Calculated properties

NaSrLaBr6 (P-31c); r²SCAN; volume 35.9 Å³/atom
monoclinic Na2CdGeO4 (Pc); r²SCAN; volume 14.6 Å³/atom
IrBe3 (Fm-3m); r²SCAN; volume 9.7 Å³/atom
cubic CaGe2S5 (Fd-3m); r²SCAN+rVV10; volume 23.6 Å³/atom
hexagonal ThHg2 (P6/mmm); r²SCAN; volume 25.1 Å³/atom [lab value: ThHg2 (P63/mmc): volume 25.12 Å³/atom (diffraction)]
monoclinic FePS (P21/c); r²SCAN; volume 13.2 Å³/atom
Bi4Ti3O12 (R3); r²SCAN; volume 12.9 Å³/atom [lab value: Bi4Ti3O12 (Fmmm): volume 12.97 Å³/atom (diffraction)]
tetragonal ReAlSi (I4mm); r²SCAN; volume 13.5 Å³/atom